Simulation summary

r2SCAN predicts that H in an interstitial position (H_{i}) in Co2Rh (space group C2/m) has a single-atom hydrogen binding energy in the host of -0.22 eV, a relaxation volume of one H interstitial of 2.0 Å^3, a M_tot(host cell + one H atom) − M_tot(host cell) of -0.44 Bohr magnetons and a total moment difference M_tot(host) − M_tot(host + one H atom) of 0.44 Bohr magnetons. derived from a search for surface states (r2SCAN) gives CuPt-ordered Ga0.5Al0.5As (space group R3m) (remark: may differ on a face or cut of like energy) a semi-local surface gap normalised to the bulk value, Eg,surf/Eg,bulk of 96 %. the study of adsorption in HSE06 (starting from r2SCAN's structures) predicts that the Cu2FeSiS4 (010) surface (space group Pmn21) has an adsorption energy E_ads of H at the HSE06 level of 1.33 eV. r2SCAN gives MgHfZr2N4 (space group P4/mmm) a bulk elastic modulus of 250 GPa. r2SCAN predicts that AgAl3AsPS2 (space group Pmc21) has a ΔHf of -0.8 eV per atom. r2SCAN gives YAl3C3 (space group P63mc) a total magnetic moment per atom of 0.0 μB per atom. r2SCAN predicts that LaTaO4 (space group P21) (remark: without LO-TO splitting) has a highest Γ-point phonon frequency of 884 cm⁻¹. Experimentally, LaTaO4 (P21/c) has a highest zone-centre phonon of 832 cm⁻¹ (polycrystal, 97.5% dense, infrared reflectivity fit). r2SCAN+rVV10 predicts that NaSc12Zr9S24 (space group P-62m) has a ΔHf of -2.0 eV per atom. r2SCAN predicts that KGe2N3 (space group Cmc21) has a ΔHf of -0.3 eV per atom. r2SCAN gives K4Ta2Se9 (space group P21/c) a ΔHf of -1.1 eV per atom. r2SCAN predicts that Bi2O3 (space group Fd-3m) has an average surface energy of the equilibrium crystal shape of 0.14 J/m², a flatness of the equilibrium crystal shape of 1, a crystal elongation from the Wulff construction of 1 and a formation energy of a 5 nm nanoparticle of -1.226 eV per atom. HSE06 predicts that NaYBe13Se15 (space group P-6c2) has a total magnetic moment per atom of 0.0 μB per atom. r2SCAN predicts that B1 ZrC has an average surface energy of the equilibrium crystal shape of 1.71 J/m², an area fraction of the dominant facet family in the Wulff shape of 100 %, a flatness of the equilibrium crystal shape of 1, a crystal elongation from the Wulff construction of 1, an ECS sphericity of 0.81 and a formation energy of a 5 nm nanoparticle of -0.794 eV per atom. In experiments on it, the mean surface energy is 0.9 J/m². HSE06, of the electrons alone, at long wavelengths predicts that Ca2HfGeO6 (space group P21/c) has a birefringence Δn of 0.008 and a refraction index of 1.951. HSE06 gives Ba2LuGaSe5 (space group Cmc21) a ΔHf of -1.8 eV per atom. r2SCAN gives OsC3O3F2 (space group P31) a density of 2.87 g cm⁻³ and a cohesive energy of 5.80 eV per atom. r2SCAN predicts that the TiFeSi2 (021) surface (space group Pbam) has an E_vac − EF of 4.6 eV. r2SCAN gives the (011) surface of La3AlC (space group Imma) an E_surf of 0.8 J/m². r2SCAN gives ZnWN2 (space group P63mc) a bulk elastic modulus of 269 GPa. HSE06 gives DyY2In3O9 (space group P63cm) a ΔHf of -2.7 eV per atom. r2SCAN+rVV10 predicts that Ra3SnSi3Se (space group C2/m) has a shear modulus of elasticity of 21 GPa and an E-modulus of 52 GPa. r2SCAN gives Sc4Ti15WN20 (space group P4/m) a total magnetic moment per atom of 0.0 μB per atom. r2SCAN+U gives MgNi2(BO3)2 (space group Pnnm) a shear modulus of elasticity of 83 GPa and an E-modulus of 212 GPa. r2SCAN gives SnAs2O7 (space group P21) a bulk elastic modulus of 51 GPa. r2SCAN+rVV10 gives Sr2CdF6 (space group I4/mmm) a density of 4.98 g cm⁻³, an E_compound − E_competing phases of 22 meV per atom and a cohesive energy of 4.85 eV per atom. r2SCAN gives Sr2Ta2O7 (space group Fd-3m) a bulk elastic modulus of 168 GPa. r2SCAN gives BiNb2SbO8 (space group P21) a total magnetic moment per atom of 0.0 μB per atom. r2SCAN predicts that Sc3SbS6 (space group P-3) has an electronic dielectric permittivity εel (r2SCAN meta-GGA) of 7.93. r2SCAN predicts that half-Heusler TiRhSb (space group F-43m) has a total magnetic moment per atom of 0.0 μB per atom. r2SCAN predicts that the Al2Se3 (010) surface (space group Cc) has an ionization potential of 6.0 eV. r2SCAN predicts that the (0001) surface of LiB3N (space group P-3m1) has an E_surf of 0.7 J/m². HSE06 predicts that KTaMo2Se6 (space group P-62m) has a calculated E_gap of 1.4 eV.